crystal	space group	theory	average volume per atom [Å³ per atom]	observed
C7H3Cl2NO	P-1, No. 2	r²SCAN+rVV10	12.6	-
TlCeF5	Immm, No. 71	DFT-r2SCAN	24.1	-
Ca2YSe3	Immm	r²SCAN+rVV10	24.7	-
Zr6Co5Ir	Cmmm, No. 65	DFT-r2SCAN	16.8	-
CsEu(CO3)2	C2/c, No. 15	DFT-r2SCAN	15.0	-
Cs2Sn2SeS2	C2/m, No. 12	r²SCAN+rVV10	33.0	-
C18H18O2	P-1, No. 2	r²SCAN+rVV10	9.1	-
K2B12F12·2H2O	P21/c	DFT-r2SCAN	11.5	volume 11.50 Å³/atom (110 K, diffraction)
LaFeAl9	P63/mmc, No. 194	DFT-r2SCAN	17.5	-
copper(II) gallate	P4122, No. 91	r²SCAN+U	10.2	-
KNiUS4	P21/m, No. 11	DFT-r2SCAN	22.8	-
Ra2PoO5	C2/c, No. 15	DFT-r2SCAN	18.1	-
sodium germanide	P21/c, No. 14	DFT-r2SCAN	25.1	-
BaInAmO4	P21/c, No. 14	DFT-r2SCAN	15.8	-
Mg3In	Pmmm, No. 47	DFT-r2SCAN	22.6	-
TaNb5Te12	C2/m, No. 12	r²SCAN+rVV10	27.4	-